compound	symmetry	measured	method	remark	ΔE_f [eV atom⁻¹]
InPb	P4/mmm	InPb (alloy, Fm-3m): formation enthalpy 2.594 kJ/mol (315 K, liquid tin solution calorimetry)	RPA@r2SCAN	-	0.0
NaMnCl3	R-3	formation enthalpy -214.5 kcal/mol (298 K, solution calorimetry)	GGA-PBEsol	-	-1.4
MoVS2Se2	P-6m2	-	GGA-PBEsol	doubtful: it includes the strain energy of another functional's geometry	-0.8
MgTl2SiSe4	I-42m	-	SCAN+rVV10	-	-0.7
Mg4HfAg	P4/mmm	-	r2SCAN+rVV10	doubtful: it relaxed to a cell whose proportions differ from the given one's by over 8%	0.0
Ta2SiGe3	P3m1	-	optB86b-vdW	-	0.8
Mg2HgZn3Te6	P3m1	-	AM05	doubtful: it includes the strain energy of another functional's geometry	-0.5
Ti6PtIn	Pm-3	-	DFT-LDA	doubtful: it includes the strain energy of another functional's geometry	-0.4
LaAuO3	P21/m	-	PBEsol+D3(BJ)	doubtful: it includes the strain energy of another functional's geometry	-1.9
PtRh3	P4/mmm	-	SCAN+rVV10	-	0.0
InO	I4/mmm	-	RPA@r2SCAN	-	-1.5
RbSbO2	C2/c	-	GGA-PBEsol	-	-1.5